alpha-cristobalite GeO2 (P41212), (100) surface, 9.9 Å film | DFT-PBEsol | theoretical band gap 3.07 eV; vs expt.: bulk GeO2 (rutile, P42/mnm): band gap = 4.68 eV
Co3RuSi4 (R3, no. 146) | DFT-PBE (remark: doubtful) | density of states within about 0.4 eV of the Fermi level 0.514 states/eV per atom | spin polarisation near the Fermi level -23.15 %
Mg2CdO3 (R3, no. 146) | DFT (r2SCAN) (remark: doubtful) | hole mass (harmonic mean over directions) 1.042 m_e
scheelite-type yttrium vanadate (001) (I41/a, no. 88), d_slab = 8.3 Å | DFT (r2SCAN) | ionization energy 7.59 eV
Li2MgTl (Fm-3m) | DFT-PBEsol | lattice constant a 6.668 Å; vs expt.: a = 6.796 Å (diffraction)
indium monophosphide, (110) slab, thickness ≈ 8 Å, Sb substituted for the outermost P | DFT-PBEsol | ionization energy 4.25 eV
Sn3Ge5CSi3 (P3m1, no. 156) | rev-vdW-DF2 | lattice constant a 4.007 Å | lattice constant c 19.79 Å
Ge3Si3N8 (Pm, no. 6), nitrogen-site carbon (site 7 of 8), substituted fraction x = 1/16 | DFT (r2SCAN) | lattice constant a 7.869 Å | lattice constant b 3.012 Å | lattice constant c 7.840 Å | mean distance from the doped site to its 3 nearest neighbours 1.846 Å | change in volume per atom 1.382 %
TaTiSi4 (Amm2, no. 38), neutral missing silicon atom (site 2 of 4), 30 atoms/cell | r2SCAN+SOC | density of states within about 0.4 eV of the Fermi level 0.307 states/eV per atom
B20 CoSi (P213), Bi substituting for Si, 1 in 16 | MACE-MPA-0 (machine-learned potential) | substitution energy 4.29 eV
VTaSb2O10 (Cm, no. 8) | DFT-PBEsol (remark: doubtful: it includes the strain energy of another functional's geometry) | energy of mixing from TaSbO5 and VSbO5 in the Pm structure -2.516 meV/atom
beta′-AlTiNi2, neutral missing titanium atom, 32 atoms/cell | DFT-PBE | density of states within about 0.4 eV of the Fermi level 0.771 states/eV per atom
MoTiSi (Ima2, no. 46), silicon-site gallium, substituted fraction x = 1/8 | r2SCAN+D3(BJ)-ATM (remark: doubtful: it includes the strain energy of another functional's geometry) | substitution energy 1.09 eV
AsSbSeTe2 (Imm2, no. 44) | PET-OMAD-S (machine-learned potential) | formation energy 0.02 eV/atom
Ti3Hf2C2N3 (R3m) | DFT (LDA) | density of states within about 0.4 eV of the Fermi level 0.303 states/eV per atom
Pt6SiGe3 (C2/m) | DFT-PBE | density of states within about 0.4 eV of the Fermi level 0.371 states/eV per atom | energy of mixing from Pt3Ge2 and Pt3Si2 in the Cmcm structure 9.700 meV/atom